Calculated properties

According to r2SCAN, NaSbI4 (C2/m) has a largest principal effective mass of holes of 2.54 m_0, a VB1–VB2 splitting at the VBM of 0.22 eV, a smallest splitting between the lowest and next conduction bands near the conduction band minimum of 0.45 eV, a closest approach in energy of the top valence band to the next lower band around the VBM of 0.03 eV, a magnitude of the exchange splitting of the conduction band edge of 0.00 eV and a splitting between the spin-up and spin-down valence band maxima of 0.00 eV.

According to r2SCAN+rVV10, SrNb$_{2}$WSe$_{6}$ (P-6) has a magnetic moment per atom of 0.0 Bohr magnetons per atom.

At the r2SCAN level, Cs$_{2}$RbBiF$_{6}$ (Fm-3m) shows a theoretical density of 4.74 g/cm³, a decomposition energy ΔE$_{d}$ (compound minus competing phases) of 19 meV/atom and an E$_{coh}$ of 3.79 eV atom⁻¹.

According to HSE06, CsGa2OF5 (I41md) has a magnetic moment per atom of 0.0 Bohr magnetons per atom.

According to HSE06+D3, CaMgAsI (P3m1) has a calculated energy band gap of 2.7 eV.

At the r2SCAN level, UHfC$_{2}$ (R-3m) shows a largest atomic magnetic moment of 0.82 μ_B, a saturation magnetisation μ_0M_s of 0.00 T, an absolute DOS spin polarization at E$_{F}$ of 0.0 % and an energy gain of the FM state over the most stable alternative spin configuration of -16.8 meV per magnetic atom.

At the r2SCAN level, CsAlO$_{2}$ (cesium aluminate) (Fd-3m) shows a theoretical density of 4.74 g/cm³.

According to r2SCAN, TiAlB4 (P6/mmm) has a volume per atom of 8 Å³/atom.

At the r2SCAN level, CsHgBr$_{3}$ (P3$_{1}$21) shows an E$_{g}$^dir (r2SCAN starting bands) of 1.82 eV. In the lab, CsHgBr3 (trigonal noncentrosymmetric, P32) shows a band gap of 3.0 eV (powder, UV-vis diffuse reflectance).

According to r2SCAN, ordered Hg$_{0.25}$Zn$_{0.75}$S (I-42m) has a calculated energy band gap of 1.7 eV.

At the G0W0@r2SCAN, before the exciton level, La2TiO3S2 (Cm) shows a calculated fundamental gap from G0W0 without electron–hole interaction of 3.67 eV.

According to PBEsol, LiNi$_{2}$Sn$_{2}$ (P-6m2) has a formation energy of -0.2 eV atom⁻¹.